First-principles data

PET-OMat-S (machine-learned potential) run on Sr₂NiWS₆ (Fm-3m, #225) finished: lowest optical phonon at the zone centre (negative if imaginary) = -135.4 cm⁻¹
DFT (r2SCAN) run on ZrTe5, sheet, +2.25% biaxial strain in its plane finished: work function = 4.6 eV
PET-OMat-S (machine-learned potential) run on Rb₄HCl₃ (Imma, #74) finished: shear modulus (Hill average) = 7.71 GPa, Young's modulus (Hill average) = 19.35 GPa, highest zone-centre vibration of the computed cell = 537.3 cm⁻¹, energy relative to the P4/mmm order = -1.675 meV/atom, Poisson's ratio (Hill average) = 0.255, longitudinal speed of sound in a polycrystal = 2.999 km/s
DFT-PBE run on GdPtHgMg (F-43m), at 3 GPa finished: magnetic moment = 1.8 μB per atom
PET-OMAD-S (machine-learned potential) run on PtAuSn8 (C222), +1.2% biaxial strain in the (010) plane finished: volume = 24 Å³ per atom
DFT-PBEsol run on InGaN2 (P3m1) (remark: without LO-TO splitting) finished: highest zone-center phonon = 647 cm⁻¹
PET-OMAD-S (machine-learned potential) run on Ti₅Mo₂C₃N₄ (Imm2, #44) finished: lowest optical phonon at the zone centre (negative if imaginary) = 87.82 cm⁻¹
DFT-PBEsol run on GeSi₄C₄Sn (P3m1, #156) finished: formation energy = 0.2 eV per atom
MACE-MPA-0+D3(BJ) (machine-learned potential) run on Cu2InGaO4 (P-3m1) finished: bulk modulus = 132 GPa
MACE-MPA-0 (machine-learned potential) run on Sb₂Ga₂PAs₃ (R3m, #160) finished: volume = 29 Å³ per atom
DFT-PBE run on Pt₆CoNiSi₈ (Cm, #8), under biaxial strain of +3% in the (001) plane finished: volume = 15 Å³ per atom
PBE0@PBE run on MgCd₃Zn₂Te₆ (P3m1, #156), under biaxial strain of -1% in the (0001) plane finished: calculated band gap = 2.4 eV
PET-OMat-S (machine-learned potential) run on Rb₂Ge₂Br₃I₃ (Cm, #8) finished: volume = 44 Å³ per atom
DFT-PBEsol run on ThSb₂ (P4/nmm, #129) finished: density of states within about 0.2 eV of the Fermi level = 0.391 states/eV per atom, shear modulus (Hill average) = 32.16 GPa, Young's modulus (Hill average) = 85.20 GPa, elastic constant C11 = 127.2 GPa, elastic constant C12 = 77.15 GPa, elastic constant C13 = 55.07 GPa
GW (G0W0 from PBE) run on Ba2ZrSnO6 (P4/mmm) finished: calculated band gap = 3.4 eV; vs observed: BaZr0.5Sn0.5O3 (alloy, Pm-3m): band gap 4.2 eV (UV-vis diffuse reflectance at room temperature)
DFT-PBE run on LaGa₂ (P6/mmm, #191), under biaxial strain of +0.5% in the (0001) plane finished: density of states within about 0.2 eV of the Fermi level = 0.535 states/eV per atom, mean Fermi velocity = 4.696 10⁵ m/s, energy relative to the unstrained cell = 0.506 meV/atom, mean in-plane stress, positive in tension = 0.828 GPa
PET-OMAD-S (machine-learned potential) run on Ti₃Al₃C₅ (P6₃/mmc, #194) (remark: without LO-TO splitting) finished: highest zone-center phonon = 932 cm⁻¹
PBE+D3(BJ) run on CdHgPCl (Pmm2, #25), under biaxial strain of -2.4% in the (010) plane finished: electron effective mass = 0.16 electron masses
DFT-PBEsol run on ordered Ga₀.₅Al₁.₅O₃ (R-3, #148), under biaxial strain of -2% in the (0001) plane (remark: without LO-TO splitting) finished: highest zone-center phonon = 737 cm⁻¹
PET-MAD-S 1.6 (machine-learned potential) run on InBP₂ (P-4m2, #115) finished: formation energy = -0.1 eV per atom
PW91 run on MnSe (P63/mmc) (remark: not the ground state) finished: density of states within about 0.2 eV of the Fermi level = 0.601 states/eV per atom, mean Fermi velocity = 4.326 10⁵ m/s, spin polarisation near the Fermi level = 7.11 %, largest spin moment on one atom = 4.134 μB
PET-MAD-S 1.6+D3(BJ) (machine-learned potential) run on cubic KNbO₃, under biaxial strain of +1% in the (001) plane (remark: without LO-TO splitting) finished: highest zone-center phonon = 456 cm⁻¹; vs observed: unstrained KNbO3 (cubic, Pm-3m): highest zone-centre phonon 815 cm⁻¹ (1180 K, LO3 mode, IR reflectance)
PET-OMat-S (machine-learned potential) run on TaW₅N₆ (Pm, #6) finished: lowest optical phonon at the zone centre (negative if imaginary) = 95.42 cm⁻¹
GFN1-xTB (tight binding) run on GaB₃N₂P₂ (Cm, #8), under biaxial strain of -1% in the (001) plane finished: density of states within about 0.4 eV of the Fermi level = 0.119 states/eV per atom